Simulation summary

| Crystal | Symmetry | System | experimental value | Theory | Remark | Result |
|---|---|---|---|---|---|---|
| trigonal CdO | #156 | - | CdO (Fm-3m): smallest direct gap 2.28 eV (100 K, thermoreflectance) | mTASK | - | calculated lowest direct bandgap 0.982 eV |
| monoclinic ordered GeS0.2Te0.8 | #12 | - | - | HSE06 | - | calculated lowest direct bandgap 0.513 eV |
| tetragonal MgBeGe2As4 | #82 | with the lattice vectors of MgBeSi2As4 | - | r2SCAN | - | calculated lowest direct bandgap 1.261 eV |
| SrPbHf2O6 | Imm2 | - | - | optB86b-vdW | - | calculated lowest direct bandgap 3.695 eV |
| tetragonal Mg4O3S | #121 | at 12 gigapascals | - | HSE06 | - | calculated lowest direct bandgap 5.419 eV |
| tetragonal ordered Ge0.75Si0.25 | #115 | at 2 gigapascals | - | LDA | - | calculated lowest direct bandgap 0.549 eV |
| zinc-blende GaAs | #216 | +3.6% strain along [111], no Poisson relaxation | unstrained GaAs (sphalerite, F-43m): band gap 1.42 eV (298 K) | HSE06 | - | calculated lowest direct bandgap 0.968 eV; energy difference ΔE with respect to the unstrained lattice 13.03 meV per atom; uniaxial stress (tension positive) 5.052 GPa |
| PbN3Cl | P21/m | +1.6% uniaxial strain along [001] | - | LAK | - | calculated lowest direct bandgap 3.469 eV |
| trigonal Hf2SnSe6 | #164 | - | - | LDA | doubtful: the gap is so narrow that the bands may be crossed or inverted | calculated lowest direct bandgap 0.838 eV |
| trigonal ordered Cd0.75Zn0.25Te | #156 | - | - | HISS | - | calculated lowest direct bandgap 1.951 eV; hole effective mass m_h* harmonically averaged over directions 0.292 m0; VRH shear modulus G 17.31 GPa; aggregate Young's modulus Y (VRH) 45.93 GPa; elastic modulus C11 67.15 GPa; elastic modulus C12 33.86 GPa |
| rhombohedral Rb2AuBr | #160 | - | - | r2SCAN | - | calculated lowest direct bandgap 3.330 eV |
| rhombohedral RbBrF2 | #166 | (0001)-plane biaxial strain: -0.75% | - | r2SCAN+D3(BJ) | - | calculated lowest direct bandgap 3.491 eV |
| orthorhombic CdBe2S2Se | #44 | -1.6% uniaxial deformation along [100] | - | WC | - | calculated lowest direct bandgap 1.458 eV |
| cubic Mg6GeO8 | #225 | at 3 gigapascals | - | BLYP+D3 | - | calculated lowest direct bandgap 4.585 eV |
| MgCd7Te8 | P3m1 | - | - | r2SCAN | - | calculated lowest direct bandgap 1.411 eV |
| AlSb | F-43m | at 2 GPa | AlSb (F-43m): smallest direct gap 2.22 eV (single crystal, 300 K, p-type, electroreflectance) | PBEsol | - | calculated lowest direct bandgap 1.718 eV |